Compound, Symmetry, Case, Theory, Remark, Result, experiment
Bi2Sb4Te9, #2, -, r2SCAN+rVV10, -, computed gap between the highest occupied and lowest unoccupied levels 0.179 eV, -
AlGa2Sb3, #44, -, MACE-MPA-0+D3(BJ) (machine-learned potential), -, atomic volume 28.8 Å3/atom, -
HfZrS4, #12, "free-standing 2D crystal, 1 layer", LDA, -, computed lowest direct bandgap 1.002 eV, -
CoPt3Si4, #6, "V_{Pt} (q = 0) center (site 2 of 3), 32-atom cell, from the pure elements", r2SCAN+rVV10, doubtful: it includes the strain energy of another functional's geometry, formation enthalpy 2.65 eV, -
CdZnSe2, P3m1, -, PW91, -, computed E_g 0.73 eV, "CdZnSe2 (alloy, F-43m): band gap = 2.1 eV (experimental value quoted from Adachi's 2009 compilation)"
1T-lithium titanium disulfide, -, -, PBEsol, -, DOS within ~0.4 eV of E_F 0.446 states/eV per atom, -
Zn2SeTe, R3m, "(11-20) surface, 4.1 Å film", HSE06, -, computed E_g 3.34 eV, "bulk ZnSe0.5Te0.5 (alloy, F-43m): band gap = 2.12 eV"
(100)-oriented rutile vanadium(IV) oxide surface, -, 4.6 Å film, PBE, -, DOS within ~0.2 eV of E_F 0.414 states/eV per atom; spin polarisation of the electronic states near the Fermi level 99.55 %; highest spin moment of any atom 1.039 μB, -